{"formula": "rhombohedral GeMoF6", "sg": "R-3", "xc": "PBEsol", "frequency of the lowest Γ-point optical mode (negative values denote imaginary frequencies) [cm^-1]": 72.72}
{"formula": "rhombohedral BaPtGe2", "sg": "R-3m", "xc": "RPA@r2SCAN", "formation enthalpy [eV per atom]": -0.70}
{"formula": "L10 PtNi", "xc": "PBEsol+SOC", "density of states N(E) averaged over approximately EF ± 0.4 eV [states/eV per atom]": 1.558, "largest on-site spin moment [μ_B]": 0.554, "magnitude of the largest atomic orbital magnetic moment [μ_B]": 0.059, "measured": "Ni0.5Pt0.5 (alloy, Fm-3m): ordered moment 0.28 μB (for Ni, magnetic diffuse neutron scattering)"}
{"formula": "monoclinic HgCd2SSe2", "sg": "Cm", "xc": "LDA", "compression modulus [GPa]": 59}
{"formula": "rhombohedral KSnS2", "sg": "R-3m", "xc": "PET-OMAD-S (machine-learned potential)", "average volume per atom [Å^3/atom]": 24.8, "measured": "volume 24.89 Å³/atom (diffraction)"}
{"formula": "NaAg3HfS4", "sg": "P-43m", "xc": "SOGGA11", "hole effective mass (harmonic mean over directions) [m_e]": 0.985, "GH [GPa]": 14.44, "VRH Young's modulus [GPa]": 36.50, "elastic constant C11 [GPa]": 51.80, "elastic constant C12 [GPa]": 12.78}
{"formula": "hexagonal SrPdAl", "sg": "P-62m", "xc": "PET-OMat-S (machine-learned potential)", "compression modulus [GPa]": 57}
{"formula": "monoclinic KRbCd2Ir2Cl12", "sg": "C2", "xc": "GLLB-SC", "calculated minimum vertical band gap [eV]": 3.826}
{"formula": "tetragonal Hg2SnGeP4", "sg": "I-4", "xc": "AM05", "average volume per atom [Å^3/atom]": 23.8}
{"formula": "monoclinic CaSeO3", "sg": "P21/c", "case": "-1.5% biaxial strain in the (010) plane", "xc": "r²SCAN", "calculated E_gap [eV]": 4.79}
{"formula": "Sc2LiGa2", "sg": "P4/mbm", "xc": "PBEsol", "density of states N(E) averaged over approximately EF ± 0.2 eV [states/eV per atom]": 0.753}
{"formula": "monoclinic CuCdSn4O6", "sg": "Pm", "xc": "r²SCAN", "net spin moment [μB per atom]": 0.07}
{"formula": "triclinic CsGeTaS5", "sg": "P-1", "case": "at 3 GPa", "xc": "HLE16", "calculated minimum vertical band gap [eV]": 0.921}
{"formula": "V5Ru", "sg": "P4/mmm", "xc": "SevenNet-0 (machine-learned potential)", "formation enthalpy [eV per atom]": -0.17}
{"formula": "SrPbSn2O6", "sg": "I-42m", "case": "+1.5% biaxial strain in the (100) plane", "xc": "r2SCANh", "photon energy at which the absorption coefficient reaches 10 μm⁻¹ [eV]": 4.610, "spectral reflectance at 589 nm [%]": 13.19, "real part of the complex refractive index at 589 nm": 2.141, "589 nm extinction coefficient": 0.000, "real part of the complex refractive index at 193 nm": 2.370, "193 nm extinction coefficient": 1.145}
{"formula": "tetragonal Ti5MoRu4", "sg": "P4/mmm", "xc": "PBEsol", "density of states N(E) averaged over approximately EF ± 0.2 eV [states/eV per atom]": 0.545}
{"formula": "trigonal BaSr2Ti3O9", "sg": "P-3m1", "case": "+1.6% uniaxial strain along [11-20]", "xc": "PBEsol", "remark": "doubtful: the result may have an error that comes from the set-up or the analysis", "hole effective mass (harmonic mean over directions) [m_e]": 1.180}
{"formula": "tetragonal La2Au3Al4Ge", "sg": "P-4m2", "xc": "HSE06", "calculated E_gap [eV]": 0.00}
{"formula": "tetragonal UNi2Ge2", "sg": "I4/mmm", "case": "+3% biaxial strain in the (100) plane, other dimensions held", "xc": "PBEsol", "density of states N(E) averaged over approximately EF ± 0.4 eV [states/eV per atom]": 1.786, "largest on-site spin moment [μ_B]": 1.972, "strain-induced change in total energy [meV per atom]": 27.15, "average in-plane stress (tensile positive) [GPa]": 8.601}
{"formula": "trigonal Hf4SnSe6Te4", "sg": "P3m1", "xc": "rev-vdW-DF2", "formation enthalpy [eV per atom]": -0.95}
{"formula": "W3MoCu2Al10", "sg": "P4/mmm", "xc": "r²SCAN", "average volume per atom [Å^3/atom]": 14.5}
{"formula": "rhombohedral Sn4Si3", "sg": "R3m", "case": "+1% biaxial strain in the (0001) plane", "xc": "PET-OMat-S (machine-learned potential)", "average volume per atom [Å^3/atom]": 29.5}
{"formula": "tetragonal Ba4Hf3O10", "sg": "I4/mmm", "xc": "PBEsol", "average volume per atom [Å^3/atom]": 15.1}
{"formula": "orthorhombic FeNi2", "sg": "Pnma", "xc": "LDA", "density of states N(E) averaged over approximately EF ± 0.4 eV [states/eV per atom]": 0.985, "spin polarization ratio near the Fermi energy [%]": -50.04, "largest on-site spin moment [μ_B]": 2.663}